Simulation summary

Crystal & Space group & System & Theory & Result & measured \\
\hline
lutetium niobate & P2/c, #13 & - & PBE & enthalpy of formation -3.22 eV atom⁻¹ & - \\
Co9S8 & Fm-3m & -1.5% biaxial strain in the (110) plane & PBEsol & volume per atom 13.0 A^3/atom & unstrained Co9S8 (Fm-3m): volume = 14.39 Å³/atom (diffraction) \\